Computed values

tetragonal CTe2 [P4_12_12, tetragonal], at 2 GPa by HISS (remark: doubtful: it includes the strain energy of another functional's geometry) => ΔH relative to P42/mnm -296.3 meV per atom
AlB2-type TaB2 [P6/mmm] by hybrid DFT (HSE06) => average volume per atom 9.1 Å3/atom; vs experiment: volume 8.90 Å³/atom (diffraction)